{"compound": "CoAsTe", "space_group": "P2₁3, #198", "method": "r²SCAN+rVV10", "mean atomic volume [Å^3/atom]": 17.7}
{"compound": "InAlO₃", "space_group": "C2/c, #15", "method": "r2SCAN", "mean atomic volume [Å^3/atom]": 11.7}
{"compound": "orthorhombic SrSnO3", "space_group": "Pnma", "method": "HSE06", "mean atomic volume [Å^3/atom]": 13.2, "expt.": "volume = 13.07 Å³/atom (diffraction)"}
{"compound": "Co₇Ge₄", "space_group": "Cmcm, #63", "method": "r2SCAN", "mean atomic volume [Å^3/atom]": 12.0}
{"compound": "rock salt HoTe", "space_group": "Fm3̄m, #225", "method": "r²SCAN+rVV10", "mean atomic volume [Å^3/atom]": 28.1, "expt.": "volume = 27.67 Å³/atom (diffraction)"}
{"compound": "Zr₂₄O₇N₂₀", "space_group": "P3̄1m, #162", "method": "r2SCAN", "mean atomic volume [Å^3/atom]": 12.1}
{"compound": "RbSc₃O₅", "space_group": "Cmcm, #63", "method": "r2SCAN", "mean atomic volume [Å^3/atom]": 14.8}
{"compound": "Co4(TeO6)(TeO3)2", "space_group": "P-1", "method": "r²SCAN+U+rVV10", "mean atomic volume [Å^3/atom]": 12.4}
{"compound": "CdZnSi2As4", "space_group": "I-4", "method": "r2SCAN", "mean atomic volume [Å^3/atom]": 22.7}
{"compound": "LaRhO₃", "space_group": "Cmcm, #63", "method": "HSE06", "mean atomic volume [Å^3/atom]": 12.2, "expt.": "LaRhO3 (Pnma): volume = 12.43 Å³/atom (294 K, diffraction)"}
{"compound": "Ta₃HgC₂S₂", "space_group": "R3̄m, #166", "method": "r2SCAN", "mean atomic volume [Å^3/atom]": 16.2}
{"compound": "MgIr₃Ge₂", "space_group": "Pnma, #62", "method": "r2SCAN", "mean atomic volume [Å^3/atom]": 15.4}
{"compound": "HfSiSe", "space_group": "P3̄m1, #164", "method": "r²SCAN+rVV10", "mean atomic volume [Å^3/atom]": 20.7, "expt.": "HfSiSe (P4/nmm): volume = 18.27 Å³/atom (diffraction)"}
{"compound": "NaSc₆RuI₁₂", "space_group": "R3̄, #148", "method": "r²SCAN+rVV10", "mean atomic volume [Å^3/atom]": 33.1}
{"compound": "Li2O", "space_group": "Fm-3m", "method": "r2SCAN", "mean atomic volume [Å^3/atom]": 8.0, "expt.": "volume = 8.19 Å³/atom (diffraction)"}
{"compound": "Sr₄Ni₃O₁₀", "space_group": "Cmce, #64", "method": "r2SCAN", "mean atomic volume [Å^3/atom]": 12.2}
{"compound": "ZrMnGe", "space_group": "P-62m", "method": "r2SCAN", "mean atomic volume [Å^3/atom]": 17.2}
{"compound": "TiBBi", "space_group": "Cmmm, #65", "method": "r2SCAN", "mean atomic volume [Å^3/atom]": 18.9}
{"compound": "Na₄Mg₂Sn₆B₉N₉Se₁₆", "space_group": "P6̄m2, #187", "method": "r²SCAN+rVV10", "mean atomic volume [Å^3/atom]": 20.0}
{"compound": "ScPt₄In", "space_group": "Amm2, #38", "method": "r2SCAN", "mean atomic volume [Å^3/atom]": 16.4}
{"compound": "Ac5Ge3", "space_group": "P63/mcm", "method": "r²SCAN+rVV10", "mean atomic volume [Å^3/atom]": 34.2}
{"compound": "HgAl₂F₆", "space_group": "Fd3̄m, #227", "method": "r2SCAN", "mean atomic volume [Å^3/atom]": 12.9}
{"compound": "ScPt₄", "space_group": "P4/m, #83", "method": "r2SCAN", "mean atomic volume [Å^3/atom]": 15.7}
{"compound": "Be₃B₇N₇Te₃", "space_group": "P1̄, #2", "method": "r2SCAN", "mean atomic volume [Å^3/atom]": 13.9}
{"compound": "InAl₃N₄", "space_group": "Pmn2₁, #31", "method": "HSEsol", "mean atomic volume [Å^3/atom]": 11.3}
{"compound": "Cu₃Cr₂IrO₆", "space_group": "C2/m, #12", "method": "r²SCAN+U", "mean atomic volume [Å^3/atom]": 11.3}
{"compound": "HgTe", "space_group": "P3₂21, #154", "method": "optB86b-vdW", "mean atomic volume [Å^3/atom]": 31.0, "expt.": "HgTe (F-43m): volume = 33.85 Å³/atom (diffraction)"}
{"compound": "YTa₄C₅", "space_group": "I4/m, #87", "method": "r2SCAN", "mean atomic volume [Å^3/atom]": 11.8}
{"compound": "InAlP₂", "space_group": "Pmc2₁, #26", "method": "r2SCAN", "mean atomic volume [Å^3/atom]": 22.9}
{"compound": "Lu₆Ni₃Zn₂", "space_group": "I4/mmm, #139", "method": "r2SCAN", "mean atomic volume [Å^3/atom]": 19.7}
{"compound": "BaPbSe₂", "space_group": "C2/c, #15", "method": "HSEsol", "mean atomic volume [Å^3/atom]": 32.7}
{"compound": "Y₁₂ZrPd₁₂Sn₁₁", "space_group": "Amm2, #38", "method": "r2SCAN", "mean atomic volume [Å^3/atom]": 21.9}